{"compound": "Ir5BeGa4", "space_group": "P4/mmm", "method": "r2SCAN", "theoretical band gap with spin-orbit coupling [eV]": 0.00}
{"compound": "Sc2Ti2SbAs", "space_group": "I4mm", "method": "r2SCAN", "states at the Fermi level per eV per atom of its element (Sc 3d)": 0.85, "states at the Fermi level per eV per atom of its element (Ti 3d)": 0.64, "states at the Fermi level per eV per atom of its element (Sb 5s)": 0.004, "states at the Fermi level per eV per atom of its element (Sb 5p)": 0.050, "states at the Fermi level per eV per atom of its element (As 4s)": 0.004, "states at the Fermi level per eV per atom of its element (As 4p)": 0.044}
{"compound": "Sc2CoRhGa4", "space_group": "Amm2", "method": "r2SCAN", "electrons per atom (filled shells, Sc 3d)": 1.8, "band centre from the Fermi level (filled shells, Sc 3d) [eV]": -2.03, "electrons per atom (filled shells, Co 3d)": 7.9, "band centre from the Fermi level (filled shells, Co 3d) [eV]": -1.53, "electrons per atom (filled shells, Rh 4d)": 8.4, "band centre from the Fermi level (filled shells, Rh 4d) [eV]": -2.77}
{"compound": "HgTeO3", "space_group": "P-1", "method": "HSE06", "theoretical band gap [eV]": 3.56}
{"compound": "Mg2Pd4Pt3", "space_group": "C2/m", "method": "r2SCAN", "unscreened plasma energy of free electrons [eV]": 3.18, "least unscreened plasma energy over polarisations [eV]": 2.81, "plasmonic quality −ε1/ε2 at 633 nm": 0.30, "sunlight absorbed by an opaque piece [%]": 36, "daylight through a 10 nm film [%]": 19, "width of hyperbolic range [eV]": 0.00}
{"compound": "Ni2RhIr3", "space_group": "C2/c", "method": "r2SCAN", "nearest neighbours (Ni–Ir) [Å]": 2.59, "nearest neighbours (Rh–Ir) [Å]": 2.60}
{"compound": "ScMg4Ga5", "space_group": "P4/mmm", "method": "r2SCAN", "width of hyperbolic range [eV]": 0.00, "mean interband ε2 from 800 to 2500 nm": 68}
{"compound": "ScCo2ZnGe2", "space_group": "P-3m1", "method": "r2SCAN", "electrons per atom (filled shells, Ge 4s)": 1.5, "band centre from the Fermi level (filled shells, Ge 4s) [eV]": -9.44, "electrons per atom (filled shells, Ge 4p)": 3.3, "band centre from the Fermi level (filled shells, Ge 4p) [eV]": -3.74}
{"compound": "Li2FeO3", "space_group": "C2/m", "method": "r2SCAN+U shifted to the HSE06 gap", "refractive index at 589 nm (at 26° from c)": 2.13, "refractive index at 589 nm (at 49° from a)": 2.69, "refractive index at 589 nm (along b)": 2.90}
{"compound": "Pb2(CO3)Br2", "space_group": "P4/mbm", "method": "r2SCAN shifted to the HSE06 gap+SOC", "refractive index at 589 nm (across c)": 2.40, "refractive index at 589 nm (along c)": 2.33}
{"compound": "C10H10Cl6N2O2U", "space_group": "P-1", "method": "r2SCAN+rVV10", "elastic constant (C45) [GPa]": 2.4, "elastic constant (C46) [GPa]": -3.8, "elastic constant (C56) [GPa]": -2.0}
{"compound": "BaPd4In2", "space_group": "I4/mcm", "method": "r2SCAN", "electrons per atom (filled shells, Ba 5p)": 5.9, "band centre from the Fermi level (filled shells, Ba 5p) [eV]": -13.72, "electrons per atom (filled shells, Pd 4d)": 9.4, "band centre from the Fermi level (filled shells, Pd 4d) [eV]": -2.83, "electrons per atom (filled shells, In 5s)": 1.3, "band centre from the Fermi level (filled shells, In 5s) [eV]": -5.91}
{"compound": "Mg3Cu7Zn2", "space_group": "R-3m", "method": "r2SCAN", "theoretical band gap [eV]": 0.00}
{"compound": "SrTl2", "space_group": "P63/mmc", "method": "r2SCAN", "resistivity times mean free path along worst axis [×10⁻¹⁶ Ω m²]": 48.7}
{"compound": "ZrAg2Au", "space_group": "I-4m2", "method": "r2SCAN", "absorption of a small sphere in water (400 to 700 nm) [μm²/μm³]": 21, "absorption of a small sphere in water (700 to 1350 nm) [μm²/μm³]": 6.6}
{"compound": "K3Ga2(PO4)3", "space_group": "Pna21", "method": "r2SCAN shifted to the HSE06 gap", "refractive index at long wavelengths": 1.53, "electronic permittivity": 2.33, "refractive index at 589 nm": 1.54, "birefringence at long wavelengths": 0.009, "birefringence at 589 nm": 0.009, "Abbe number": 74}
{"compound": "RbFe2PdCl8", "space_group": "C2/m", "method": "r2SCAN+U+rVV10", "mean electron effective mass [electron masses]": 7.20}
{"compound": "MgZnSe2", "space_group": "P3m1", "method": "r2SCAN", "gap slope with pressure [meV/GPa]": 47.1, "theoretical gap slope with log volume [eV]": -2.45, "theoretical least direct gap slope with log volume [eV]": -2.45, "hydrostatic bulk modulus [GPa]": 52.0}
{"compound": "Mn2AuSe4", "space_group": "Fd-3m", "method": "HSE06", "theoretical band gap [eV]": 0.00}
{"compound": "C16H16N2O4Zn", "space_group": "P2/c", "method": "HSE06", "theoretical least direct gap [eV]": 3.61, "theoretical band gap with spin-orbit coupling [eV]": 3.60}
{"compound": "SrIn2Si2O8", "space_group": "P21/c", "method": "r2SCAN+SOC", "valence spin splitting [meV]": 0.00, "valence spin splitting coefficient α [eV Å]": 0.00, "conduction spin splitting [meV]": 0.00, "conduction spin splitting coefficient α [eV Å]": 0.00}
{"compound": "LaNdCu2O2Te2", "space_group": "P4mm", "method": "r2SCAN", "electrons per atom (filled shells, Cu 3d)": 9.9, "band centre from the valence band top (filled shells, Cu 3d) [eV]": -2.46, "electrons per atom (filled shells, O 2p)": 4.8, "band centre from the valence band top (filled shells, O 2p) [eV]": -4.15, "electrons per atom (filled shells, Te 5s)": 1.7, "band centre from the valence band top (filled shells, Te 5s) [eV]": -11.82}
{"compound": "KNiUTe3", "space_group": "Cmcm", "method": "r2SCAN+rVV10", "states at Fermi level with spin-orbit coupling [per eV per atom]": 0.36}
{"compound": "Mn2PdTe4", "space_group": "Fd-3m", "method": "r2SCAN+rVV10", "mean Bader basin volume (Mn) [Å³]": 12.6, "mean Bader basin volume (Pd) [Å³]": 23.9, "mean Bader basin volume (Te) [Å³]": 32.6}
{"compound": "W3Al4Ge2", "space_group": "C2", "method": "r2SCAN", "nearest neighbours (Al–Al) [Å]": 2.60, "nearest neighbours (W–Ge) [Å]": 2.61, "nearest neighbours (Al–Ge) [Å]": 2.62}
{"compound": "Y2Au3In", "space_group": "Fmmm", "method": "r2SCAN", "nearest neighbours (Au–In) [Å]": 2.70, "nearest neighbours (Y–Au) [Å]": 3.21}
{"compound": "ZnMnZrS4", "space_group": "Imma", "method": "r2SCAN", "shear modulus [GPa]": 31.2, "Young's modulus [GPa]": 82.2, "Poisson ratio": 0.32, "density [g/cm³]": 3.94, "hydrostatic bulk modulus [GPa]": 75.6, "universal anisotropy index": 0.53}
{"compound": "PbOsBr6", "space_group": "C2/c", "method": "r2SCAN+rVV10", "field gradient Vzz (Pb) [×10²¹ V/m²]": 9.08, "field gradient's asymmetry (Pb)": 0.28}
{"compound": "SrNiIrO6", "space_group": "P312", "method": "r2SCAN+U", "sizes of spin moments (with spin-orbit coupling, Ir) [μB]": 0.96, "sizes of spin moments (with spin-orbit coupling, O) [μB]": 0.18}
{"compound": "Ag4SiO4", "space_group": "P42/n", "method": "r2SCAN", "volume [Å³ per atom]": 14.5, "experimental value": "volume 14.75 Å³/atom (diffraction)"}
{"compound": "Cs2AgIrF6", "space_group": "Fm-3m", "method": "r2SCAN shifted to the HSE06 gap", "refractive index at long wavelengths": 1.68, "electronic permittivity": 2.81, "refractive index at 589 nm": 1.70, "Abbe number": 45, "onset of direct absorption at 1 per μm [eV]": 5.38, "theoretical onset above band gap [eV]": 1.80}
{"compound": "C10H8N2S2", "space_group": "C2221", "method": "r2SCAN+rVV10 shifted to the HSE06 gap", "refractive index at long wavelengths": 1.90, "electronic permittivity": 3.59, "refractive index at 589 nm": 1.95, "birefringence at long wavelengths": 0.147, "birefringence at 589 nm": 0.154, "Abbe number": 21}